Computed values

According to HSE06+D3(BJ), a two-dimensional crystal of monoclinic PdTaF₆ (space group C2/m) (1L) has an electronic density of states near the Fermi level (within about 0.2 eV) of 0.576 states/eV per atom.
At the HSE06 hybrid DFT level, monoclinic FeCo₂Pt₅Ni₂(110) surface (space group P2/m) (9.2 Å thick film) shows an electronic density of states near the Fermi level (within about 0.2 eV) of 0.267 states/eV per atom, a spin polarization near the Fermi level of -6.27 % and a largest on-site spin moment of 3.597 μ_B.
According to DFT (PBEsol), a (100)-oriented film of CaAuZn₃ (~8 Å thick) (remark: doubtful) has an electronic density of states near the Fermi level (within about 0.2 eV) of 0.485 states/eV per atom.
At the DFT (PBEsol) level, the (100) surface of Ca3Pd2Au7 (space group C2/m) (13.5 Å film) shows an electronic density of states near the Fermi level (within about 0.2 eV) of 0.395 states/eV per atom.
According to DFT (PBEsol), trigonal Ti₆Ta₂Mo (space group P-3) has an electronic density of states near the Fermi level (within about 0.2 eV) of 1.115 states/eV per atom.
At the DFT (PBEsol) level, monoclinic Hf₅CN₄ (space group C2/m) shows an electronic density of states near the Fermi level (within about 0.2 eV) of 0.277 states/eV per atom.
At the DFT (PBEsol) level, monoclinic La₂NiAu₂ (space group C2/m) shows an electronic density of states near the Fermi level (within about 0.2 eV) of 0.575 states/eV per atom.
According to r2SCAN meta-GGA, tetragonal Pt₈Ni(001) surface (space group I4/mmm) (3.9 Å thick film) has an electronic density of states near the Fermi level (within about 0.2 eV) of 1.186 states/eV per atom, a spin polarization near the Fermi level of -16.15 % and a largest on-site spin moment of 1.157 μ_B.
At the DFT (PBEsol) level, the (100) surface of Hf5C4N (space group C2/m) (14.1 Å film) shows an electronic density of states near the Fermi level (within about 0.2 eV) of 0.341 states/eV per atom.
At the MS-B86bl level, the (100) surface of LaAuAgGe2 (space group I-4m2) (4.4 Å film) shows an electronic density of states near the Fermi level (within about 0.2 eV) of 0.380 states/eV per atom.
According to DFT (PBEsol), tetragonal V₃Ru₂(110) surface (space group P4/mmm) (6.3 Å thick film) (remark: doubtful) has an electronic density of states near the Fermi level (within about 0.2 eV) of 1.156 states/eV per atom.
At the r2SCAN meta-GGA level, the (11-20) surface of MnRhAs (space group P63mc) (8.1 Å film) shows an electronic density of states near the Fermi level (within about 0.2 eV) of 0.510 states/eV per atom, a spin polarization near the Fermi level of 1.22 % and a largest on-site spin moment of 3.976 μ_B.
At the DFT (PBEsol) level, orthorhombic Ag₃Sn(100) surface (space group Imm2) (7.8 Å thick film) shows an electronic density of states near the Fermi level (within about 0.2 eV) of 0.358 states/eV per atom.
According to SCAN+rVV10, tetragonal SrMgIn₃(100) surface (space group I-4m2) (7.0 Å thick film) (remark: doubtful) has an electronic density of states near the Fermi level (within about 0.2 eV) of 0.701 states/eV per atom.
At the r2SCAN+rVV10 level, tetragonal CaPt₂Ga₂(100) surface (space group P4/nmm) (6.1 Å thick film) shows an electronic density of states near the Fermi level (within about 0.2 eV) of 0.259 states/eV per atom.
According to HSE06 hybrid DFT, a (100)-oriented film of Fe₂Pt₂Ni₅ (approximately 12 Å thick, indexed in the ordered unit cell, with Co on the outermost Ni sites) has an electronic density of states near the Fermi level (within about 0.2 eV) of 0.324 states/eV per atom, a spin polarization near the Fermi level of -26.03 % and a largest on-site spin moment of 3.319 μ_B.
According to r2SCAN+rVV10, rhombohedral SrPd₂Al (space group R-3m) has an electronic density of states near the Fermi level (within about 0.2 eV) of 0.433 states/eV per atom and a Fermi velocity averaged over the Fermi surface of 6.739 10⁵ m/s.
According to r2SCAN meta-GGA, tetragonal BaScSi(100) surface (space group P4/nmm) (9.5 Å thick film) has an electronic density of states near the Fermi level (within about 0.2 eV) of 1.179 states/eV per atom.
According to DFT (PBEsol), the (100) surface of PdAl3 (space group Pnma) (10.1 Å film) (remark: doubtful: the cells may differ in a second way, such as a distortion that only some of them made, so their differences needn't come from the stated change) has an electronic density of states near the Fermi level (within about 0.2 eV) of 0.336 states/eV per atom.
At the DFT-LDA level, trigonal Ag₈Cu(0001) surface (space group P-31m) (6.9 Å thick film) (remark: doubtful) shows an electronic density of states near the Fermi level (within about 0.2 eV) of 0.266 states/eV per atom.
At the DFT (PBEsol) level, trigonal Rh₂Ni(10-10) surface (space group P-3m1) (6.8 Å thick film) shows an electronic density of states near the Fermi level (within about 0.2 eV) of 1.853 states/eV per atom, a spin polarization near the Fermi level of -17.75 % and a largest on-site spin moment of 0.741 μ_B.
At the r2SCAN+SOC level, rhombohedral CaPdAgZn (space group R3m) shows an electronic density of states near the Fermi level (within about 0.2 eV) of 0.359 states/eV per atom and a Fermi velocity averaged over the Fermi surface of 8.751 10⁵ m/s.
At the optB88-vdW level, tetragonal Hf₂ZrC₃(100) surface (space group I4/mmm) (9.8 Å thick film) shows an electronic density of states near the Fermi level (within about 0.2 eV) of 0.320 states/eV per atom.
At the r2SCAN+SOC level, the (100) surface of TaWAu (space group P4/nmm) (4.9 Å film) shows an electronic density of states near the Fermi level (within about 0.2 eV) of 0.547 states/eV per atom.
According to PBEsol+SOC, NaCl-type americium monophosphide(001) surface (8.4 Å thick film) has an electronic density of states near the Fermi level (within about 0.2 eV) of 2.073 states/eV per atom, a largest on-site spin moment of 5.758 μ_B and a maximum on-site orbital magnetic moment (absolute value) of 1.104 μ_B.
According to r2SCAN+SOC, HfZrSn (space group P-62m) has an electronic density of states near the Fermi level (within about 0.2 eV) of 0.479 states/eV per atom.
At the DFT (PBEsol) level, the (11-20) surface of Ti2NbMoC4 (space group R-3m) (7.7 Å film) shows an electronic density of states near the Fermi level (within about 0.2 eV) of 0.433 states/eV per atom.
According to HSE06 hybrid DFT, tetragonal ScMnPt₂ (space group I4/mmm) has an electronic density of states near the Fermi level (within about 0.2 eV) of 0.234 states/eV per atom, a spin polarization near the Fermi level of -4.92 % and a largest on-site spin moment of 4.430 μ_B.
At the r2SCAN meta-GGA level, monoclinic PdCu₄(010) surface (space group C2/m) (3.7 Å thick film) shows an electronic density of states near the Fermi level (within about 0.2 eV) of 0.335 states/eV per atom.
According to rVV10, Cu5Al (space group P-62m) has an electronic density of states near the Fermi level (within about 0.2 eV) of 0.283 states/eV per atom.
In the lab, Fe3Pt (Pm-3m) shows an ordered moment of 2.7 μB (for Fe). According to DFT (PBEsol), rhombohedral Fe₃Pt (space group R-3m) has an electronic density of states near the Fermi level (within about 0.2 eV) of 0.692 states/eV per atom, a Fermi velocity averaged over the Fermi surface of 4.143 10⁵ m/s, a spin polarization near the Fermi level of -52.01 % and a largest on-site spin moment of 2.766 μ_B.
At the HISS level, a (100)-oriented film of Ag₂Sn (~7 Å thick, outermost Sn replaced by Zr) (remark: doubtful) shows an electronic density of states near the Fermi level (within about 0.2 eV) of 0.448 states/eV per atom.